First-principles data

Formula; Symmetry; System; expt.; Method; Remark; Result
monoclinic TaLaBa₂O₆; C2/m, No. 12; -1% biaxial strain in the (001) plane; -; MN12-SX; -; calculated energy band gap 5.2 eV
cubic GaCoGe; F4̄3m, No. 216; -; -; RPA@r²SCAN; -; ΔE_f -0.1 eV per atom
CSi3; P-6m2; -; -; r2SCAN meta-GGA; -; lowest zone-center optical phonon frequency (negative if imaginary) 92.99 cm^-1
delafossite CuAlO2; R-3m; -; electronic permittivity = 5.1 (single crystal, in the basal plane, fit to refractive-index dispersion from interference fringes); r2SCAN meta-GGA; -; "ε_∞ (isotropic average) 5.251; zero-frequency electronic refractive index (directional average) 2.292; signed birefringence (n_ε − n_ω) -0.358"
Hf2MnRh; P4/mmm; -; -; GGA-PBEsol; doubtful; mean magnitude of the group velocity on the Fermi surface 3.078 10⁵ m/s
CaGeO₃ perovskite; Pnma, No. 62; -; -; HISS; -; calculated E_g (direct) 4.918 eV
orthorhombic RhMoV₆; Cmmm, No. 65; -; -; HSE06 hybrid DFT; -; electronic density of states near the Fermi level (within about 0.2 eV) 0.609 states/eV per atom
Sc2SnP; Cmcm; -; -; GGA-PBEsol; -; lowest zone-center optical phonon frequency (negative if imaginary) 64.64 cm^-1
SrLaLiSSe2; Cmcm; -; -; GGA-PBEsol; -; electron effective mass m* 0.52 m_e
δ-GaSe; P6₃mc, No. 186; +2% uniaxial strain along [1-100], other dimensions held; -; rVV10; -; lowest zone-center optical phonon frequency (negative if imaginary) 11.40 cm^-1
monoclinic TlRbTeSe₄; Cm, No. 8; -; -; MACE-MPA-0 (machine-learned potential); -; lowest zone-center optical phonon frequency (negative if imaginary) 26.53 cm^-1
orthorhombic GaZnHfMg; Pmmm, No. 47; -; -; PET-OMat-S (machine-learned potential); -; "G_VRH 51.02 GPa; Young's modulus (Voigt–Reuss–Hill average) 127.9 GPa; Poisson's ratio from the Hill-averaged bulk and shear moduli 0.254; longitudinal sound velocity v_l (polycrystalline) 4.424 km s⁻¹; polycrystalline transverse sound velocity 2.541 km s⁻¹; elastic Debye temperature θ_D 322.1 K"